Calculated properties

Formula & Space group & Case & Method & Remark & Result & expt. \\
\hline
cesium indium niobium bromide Cs4InNbBr12 & #166 & +0.8% strain applied along the [11-20] axis & HSE06@PBE & - & computed smallest direct gap 2.055 eV & - \\
vanadium tin selenide VSnSe4 & - & freestanding sheet, uniaxially strained by +2% along a shortest lattice vector & PBE & - & computed VBM–CBM gap 0.00 eV & - \\
CuCl2 & - & sheet, +0.5% biaxial strain in its plane & PBE & doubtful & total magnetic moment per atom 0.33 Bohr magnetons per atom & - \\
CdCa2GeO5 & #25 & - & LDA & - & mean atomic volume 18.9 Å³ per atom & - \\
Chevrel-phase SnMo6S8 & - & - & GFN1-xTB (tight binding) & - & computed VBM–CBM gap 0.00 eV & band gap 0 eV (a metal, no gap) \\
La2RhZn intermetallic & #123 & - & PET-OMat-S (machine-learned potential) & - & mean atomic volume 25.0 Å³ per atom & - \\
cesium thallium trichloride (CsTlCl3) & #221 & - & PBE+D3(BJ) & - & mean atomic volume 33.7 Å³ per atom & - \\
ZrPtSi & Pnma & -3% biaxial strain in the (001) plane & PBEsol & - & energy relative to the unstrained structure 35.34 meV atom⁻¹; direction-averaged in-plane stress σip (positive for tension) -12.24 GPa & - \\
Nb4GeC3 & #215 & - & WC & - & mean atomic volume 16.2 Å³ per atom & - \\
wurtzite indium monoarsenide & #186 & - & r2SCAN & - & B0 57 GPa & InAs (zincblende, F-43m): bulk modulus 57.9 GPa \\
zirconium molybdenum nitride Zr2MoN3 & #164 & +1% biaxial strain parallel to (0001) & PBEsol & - & mean atomic volume 11.2 Å³ per atom & - \\
magnesium zinc sulfide Mg3ZnS4 & #8 & - & PBEsol & - & mean atomic volume 21.7 Å³ per atom & - \\